Simulation summary

MN15 predicts that MgZn3O4 [No. 215] (under uniaxial strain of -4.5% in the [001] direction) has a calculated band gap of 4.7 eV. Experimentally, MgZn3O4 (alloy, P63mc) has a band gap of 3.83 eV (film, optical absorption). PET-OMAD-S (machine-learned potential) predicts that SrCa4CdTe6 [No. 12] (remark: without LO-TO splitting) has a highest Γ-point phonon frequency of 207 cm^-1. PET-MAD-S 1.6+D3(BJ) (machine-learned potential) gives Cd2Be3STe4 [R3m] a second-order elastic constant C44 of 21.52 GPa, a ν_VRH of 0.290, a longitudinal sound velocity vl (polycrystalline) of 4.061 km/s, a vt (polycrystal) of 2.207 km/s and an elastic Debye temperature θD of 250.7 K. HSE06 hybrid DFT gives Zr8LiPdAg2 [No. 139] an atomic volume of 21 Å3/atom. PET-OMat-S (machine-learned potential) gives Cd6S2SeTe3 [No. 156] a wavenumber of the lowest-lying optical phonon at the Brillouin zone centre (negative if imaginary) of 17.82 cm^-1, a directionally averaged lattice thermal conductivity κL at room temperature of 2.845 W/mK, a lattice thermal conductivity perpendicular to the c axis at room temperature of 2.810 W/mK, a κL along the c axis at room temperature of 2.916 W/mK and a κl,avg (300 K, no isotope scattering) of 2.880 W/mK. GGA-PBEsol gives SrCa2O3 [No. 164] (at p = 2 GPa) a calculated lowest direct bandgap of 3.543 eV. optB88-vdW gives VRu3 [No. 221] an atomic volume of 14 Å3/atom. GGA-PBEsol predicts that AgSnCl3 [No. 1] has a lattice constant a of 4.233 Å, a unit-cell edge length b of 5.623 Å, a cell parameter along the c axis of 6.612 Å, a mass density of 3.639 g/cc and an average nearest-neighbor distance of 2.557 Å. r2SCAN meta-GGA gives MgTl2Cl4 [No. 12] an atomic volume of 27 Å3/atom. DFT-LDA gives Ti6Al2InN3 [No. 12] a density of states N(E) averaged over approximately EF ± 0.4 eV of 0.517 states/eV per atom. r2SCAN meta-GGA gives C [Fd-3m] a directionally averaged lattice thermal conductivity κL at room temperature of 2362 W/mK and a κl,avg (300 K, no isotope scattering) of 3384 W/mK. As measured, C (Fd-3m) has a thermal conductivity of 2000 W/(m K) (diamond). r2SCAN meta-GGA predicts that CuPO2 [No. 122] (fixed CuBO2 cell) has a density of states N(E) averaged over approximately EF ± 0.2 eV of 0.350 states/eV per atom.